We ran DFT-PBE on SnGeN₂ (space group Ima2) (biaxial ε∥ = +1%, (001) plane) and found that its volume is 14.6 Å³ per atom.

When Ca₂GeO₄ (space group P6₃mc) is calculated with MACE-MPA-0 (machine-learned potential), the volume is 15.3 Å³ per atom. As measured, Ca2GeO4 (Pnma) has a volume of 14.46 Å³/atom (295 K, diffraction).

When orthorhombic NiGe (space group Pnma) is calculated with DFT-PBEsol, the volume is 13.1 Å³ per atom. In experiments on NiGe (Pnma), the volume is 13.40 Å³/atom (diffraction).

When HfSnS₄ (hafnium tin sulfide) (space group Cmmm) (biaxial ε∥ = -2.4%, (001) plane) is calculated with DFT-PBE, the volume is 22.8 Å³ per atom.

When HfTiO4 (space group I-4m2) is calculated with DFT (LDA), the volume is 12.3 Å³ per atom.

When AlGaAsP (space group Cm) is calculated with DFT-PBEsol, the volume is 21.5 Å³ per atom.

When IrSr₂O₂S₂ (space group I4/mmm) is calculated with DFT-PBE, the volume is 18.1 Å³ per atom.

When eta-InCu₂ is calculated with DFT-PBE, the volume is 15.5 Å³ per atom.

We ran DFT-PBE on Al₂Cs₂SO₃ (space group R-3m) (biaxial ε∥ = +1.5%, (0001) plane) and found that its volume is 21.4 Å³ per atom.

When inverse perovskite SrLiH₃ is calculated with DFT-PBE, the volume is 11.2 Å³ per atom.

When RuCoCu4Al6 (space group P2/m) (at 1.5 GPa) is calculated with PW91, the volume is 13.9 Å³ per atom.

When SnReS₄ (tin rhenium sulfide) (space group P2/m) is calculated with DFT (LDA), the volume is 18.7 Å³ per atom.

When Si₂GeSn (space group P3m1) (biaxial ε∥ = -4.5%, (0001) plane) is calculated with rVV10 (remark: doubtful: it relaxed to a cell whose proportions differ from the given one's by over 8%), the volume is 25.2 Å³ per atom.

When La₂Na₂Si₃O₁₀ (space group I4/mmm) (biaxial ε∥ = -1.6%, (001) plane) is calculated with DFT-PBEsol, the volume is 10.5 Å³ per atom.

We ran DFT-PBEsol on ScNaF₄ (scandium sodium fluoride) (space group R-3m) (+1.6% axial strain in the [0001] direction) and found that its volume is 12.2 Å³ per atom. Measurements on unstrained ScNaF4 (P31) find a volume of 12.50 Å³/atom (293 K, diffraction).

We ran DFT-PBE on Mg2SSe (space group P-4m2) and found that its volume is 24.9 Å³ per atom.

We ran PET-OMAD-S (machine-learned potential) on SnSi₃O₈ (space group P3) (biaxial ε∥ = -1.5%, (0001) plane) and found that its volume is 17.2 Å³ per atom.

When In₃Ga₂As₅ (indium gallium arsenide) (space group R3m) is calculated with PET-OMat-S (machine-learned potential), the volume is 27.4 Å³ per atom.

We ran SevenNet-l3i5 (machine-learned potential) on Fe2Co4InAl (space group R-3m) (+3.6% biaxial strain in the (0001) plane) and found that its volume is 13.1 Å³ per atom.

When CdMgNF (space group P3m1) (biaxial ε∥ = +3%, (0001) plane) is calculated with PET-OMat-S (machine-learned potential), the volume is 16.4 Å³ per atom.

We ran DFT-PBEsol on RbSO₂F (space group P2₁/m) and found that its volume is 19.1 Å³ per atom. When it is measured, the volume is 19.46 Å³/atom (diffraction).

We ran PET-OMat-S+D3(BJ) (machine-learned potential) on Li2TaNbO6 (space group R3) (-0.8% uniaxial strain along [0001]) and found that its volume is 10.6 Å³ per atom.

When B2 AlNi is calculated with PET-MAD-S 1.6 (machine-learned potential), the volume is 11.7 Å³ per atom. Measurements on it find a volume of 11.96 Å³/atom (diffraction).

We ran GFN1-xTB (tight binding) on Sn₂Ge₃ (tin germanide) (space group R-3m) and found that its volume is 27.5 Å³ per atom.